Ga2Al3P4As (Imm2, no. 44), +2.4% equibiaxial strain in (010), other strain components zero
functional: r²SCAN
remark: without LO-TO splitting
highest Γ-point phonon frequency: 448 cm⁻¹

MgCuInSn (P3m1)
functional: GGA-PBEsol
enthalpy of formation: -0.06 eV atom⁻¹

GeSiN2O (Cm, no. 8), under biaxial strain of +1% in the (001) plane
functional: PBE0
calculated lowest direct bandgap: 6.157 eV

Zr3Sn2S5Se5 (P3m1, no. 156)
functional: r²SCAN+D3(BJ)
calculated lowest direct bandgap: 1.221 eV

ScHBr2 (P63/mmc, no. 194)
functional: rVV10
lowest zone-center optical phonon frequency (negative if imaginary): 19.56 cm⁻¹

L12 Mn3Ge, under biaxial strain of -2% in the (001) plane
functional: mBEEF
density of electronic states g(E) within roughly 0.2 eV on either side of the Fermi level: 0.777 states/eV per atom
mean carrier speed at the Fermi energy: 1.565 10⁵ m/s
spin polarization near E_F: -70.37 %
maximum local spin moment: 2.417 Bohr magnetons
E(ε) − E(0): 3.078 meV/atom
average in-plane normal stress (+ tensile, − compressive): -2.330 GPa
experimental value: unstrained Mn3Ge (Pm-3m): ordered moment = 0.87 μB (powder, for Mn, saturation magnetisation per Mn)

In2AsSb (R-3m)
functional: LDA
calculated band-gap energy: 0.00 eV
experimental value: InAs0.50Sb0.50 (alloy, zinc blende, F-43m): band gap = 0.11 eV (film, 5 K, magneto-infrared transmission)

La5TiAl2C2 (I4/mmm)
functional: GGA-PBEsol
remark: doubtful: the cell and its end members may not have kept one structure
Ti3AlC–La3AlC mixing energy (Pm-3m endmembers as reference): 81.25 meV/atom